First-principles data

Task: estimate the GGA-PBE result for LuS2Se2Ta in No. 6.
Answer: computed band gap 0.00 eV

Task: estimate the GGA-PBEsol result for a (100)-oriented surface of t-HfO2 (thickness t = 3.6 Å).
Answer: computed band gap 3.86 eV
As measured, bulk HfO2 (amorphous) has a band gap of 5.7 eV (electron energy loss spectroscopy).

Task: estimate the HSE06@PBE result for the (010) surface of CdZnSSe in Pmc21 (7.0 Å film).
Answer: computed band gap 2.66 eV
Measurements on Cd0.5Zn0.5S0.5Se0.5 (wurtzite, P63mc) find a band gap of 2.43 eV (film, 300 K, optical transmission).

Task: estimate the revPBE result for a (10-10)-oriented surface of 2H-GaSb (thickness t = 3.8 Å).
Answer: computed band gap 1.33 eV
Experimentally, GaSb (P63mc) has a band gap of 0.84 eV (nanostructure, monochromated valence EELS onset).

Q: What does revPBE give for GaN4Sc2Y in No. 160?
A: The computed band gap is 0.56 eV.

Task: estimate the GGA-PBE result for a (100)-oriented surface of BaFPZn in No. 129 (thickness t = 6.3 Å).
Answer: computed band gap 0.82 eV

Q: What does HSE06 hybrid DFT give for the (010) surface of CdZnO2 in Cm (6.8 Å film)?
A: The computed band gap is 2.28 eV.

Q: What does r2SCAN+rVV10 give for a (110)-oriented surface of Cd in No. 139 (thickness t = 13.6 Å)?
A: The computed band gap is 0.00 eV.
Experimentally, bulk Cd (P63/mmc) has a band gap of 0 eV (a metal, no gap).

Task: estimate the GGA-PBE result for scheelite GeHfO4.
Answer: computed band gap 4.10 eV

Task: estimate the GGA-PBEsol result for Li2NbO6Ta in No. 146.
Answer: computed band gap 3.54 eV

Q: What does PBEsol+D3(BJ) give for AlGaIn2P4 in No. 111?
A: The computed band gap is 1.26 eV.
Experiment gives Al0.25Ga0.25In0.5P (alloy, F-43m) a band gap of 2.25 eV (disordered alloy, at direct-indirect crossover composition).

Task: estimate the GGA-PBEsol result for Ga3P2As in Cmc21.
Answer: computed band gap 1.01 eV

Q: What does r2SCAN+SOC give for GeLaPt in No. 109?
A: The computed band gap is 0.00 eV.
Experimentally, it has a band gap of 0 eV (tI12 (LaPtSi type), a metal, no gap).

Task: estimate the GGA-PBE result for a (001)-oriented film of NY (around 12 angstroms thick, outermost yttrium swapped out for lanthanum) (remark: doubtful: so small a gap may close between the k-points).
Answer: computed band gap 0.08 eV

Q: What does HSE06@PBE give for ordered AlP0.5As0.5 in No. 156?
A: The computed band gap is 2.39 eV.

Task: estimate the HSE06@PBE result for CaF2 in No. 225.
Answer: computed band gap 9.23 eV
In experiments on it, the band gap is 12.0 eV.

Task: estimate the SCAN result for the (001) surface of rutile GeO2 in P42/mnm (7.3 Å film).
Answer: computed band gap 0.83 eV
In experiments on bulk GeO2 (rutile, P42/mnm), the band gap is 4.68 eV (10 K, optical absorption).

Q: What does DFT-LDA give for an atomically thin sheet of S5SeTiZr?
A: The computed band gap is 0.48 eV.

Q: What does r2SCAN+D3(BJ) give for an atomically thin sheet of ordered Zr0.5Ti0.5Se2 in No. 10 (4-layer)?
A: The computed band gap is 0.00 eV.

Q: What does HSE06@PBE give for α-MoNa2O4?
A: The computed band gap is 6.34 eV.
In experiments on MoNa2O4 (Fd-3m), the optical gap is 4.57 eV (absorption edge from [F(R)hv]^2 plot, UV-Vis diffuse reflectance).

Task: estimate the DFT-LDA result for Ir2PdZnB2 in Cc.
Answer: computed band gap 0.00 eV

Task: estimate the HSE06 hybrid DFT result for arsenopyrite AsFeS.
Answer: computed band gap 1.43 eV
In experiments on it, the band gap is 0.78 eV.

Q: What does WC give for alpha-Sn in No. 227?
A: The computed band gap is 0.00 eV.
As measured, Sn (Fd-3m) has a band gap of 0 eV (at an unstated temperature).

Task: estimate the HSE06@PBE result for a (110)-oriented surface of HfO4Si in No. 141 (thickness t = 4.7 Å).
Answer: computed band gap 5.70 eV
In the lab, bulk HfO4Si (amorphous) shows a band gap of 6.0 eV.